Computed values

## CsRbLa2O4 (space group P-6m2), Ba substituting for La, 1 in 8
r²SCAN+D3(BJ) results
calculated largest energy gap near the Fermi level: 3.454 eV
calculated energy gap between occupied and unoccupied states: 0.000 eV

## Li$_2$MnF$_5$ (space group C2/c)
r2SCAN results
calculated largest energy gap near the Fermi level: 1.737 eV
calculated energy gap between occupied and unoccupied states: 1.737 eV

## Sn$_3$Ge$_5$Se$_5$Te$_3$ (space group Pm)
r²SCAN+rVV10 results
calculated largest energy gap near the Fermi level: 0.779 eV
calculated energy gap between occupied and unoccupied states: 0.779 eV

## CaGa$_2$As$_2$ (space group P6$_3$/mmc)
HSE06 results
calculated largest energy gap near the Fermi level: 0.466 eV
calculated energy gap between occupied and unoccupied states: 0.466 eV

## α-SrSiO$_3$ (space group C2/c)
evGW0@PBEsol results
calculated largest energy gap near the Fermi level: 7.349 eV
calculated energy gap between occupied and unoccupied states: 7.349 eV

## montroydite (HgO), S substitutional on O, sublattice concentration 1/16
M08-HX results
calculated largest energy gap near the Fermi level: 4.758 eV
calculated energy gap between occupied and unoccupied states: 4.758 eV
measured: undoped HgO (Pnma): band gap 1.9 eV (powder)

## Ga$_8$PAs$_7$ (space group P2), Al substitutional on Ga (site 3 of 4), sublattice concentration 1/16
HISS results
calculated largest energy gap near the Fermi level: 1.990 eV
calculated energy gap between occupied and unoccupied states: 1.990 eV

## Sc$_2$VO$_5$ (space group I$\bar{4}$), Sb substitutional on vanadium (4-fold site), sublattice concentration 1/5
r2SCAN results
calculated largest energy gap near the Fermi level: 1.831 eV
calculated energy gap between occupied and unoccupied states: 0.107 eV

## CsSiTe3 (space group Cc)
DD-r²SCANH results
calculated largest energy gap near the Fermi level: 2.532 eV
calculated energy gap between occupied and unoccupied states: 2.532 eV

## Ni2VPO7 (space group Cm), Pd substituting for Ni, 1 in 6
r²SCAN+rVV10 results
remark: doubtful: a missing or small moment may come from starting with too little spin, or none
calculated largest energy gap near the Fermi level: 1.005 eV
calculated energy gap between occupied and unoccupied states: 1.005 eV

## Ga$_2$PAs (space group Cm), Si substitutional on As (site 2 of 2), doped with 25% silicon
PBEsol results
calculated largest energy gap near the Fermi level: 0.632 eV
calculated energy gap between occupied and unoccupied states: 0.000 eV
measured: undoped Ga2PAs (alloy, F-43m): band gap 2.0 eV (300 K)

## Ca$_2$Al$_2$Se$_5$ (space group P$\bar{3}$m1)
r²SCAN+D3(BJ) results
calculated largest energy gap near the Fermi level: 1.368 eV
calculated energy gap between occupied and unoccupied states: 1.368 eV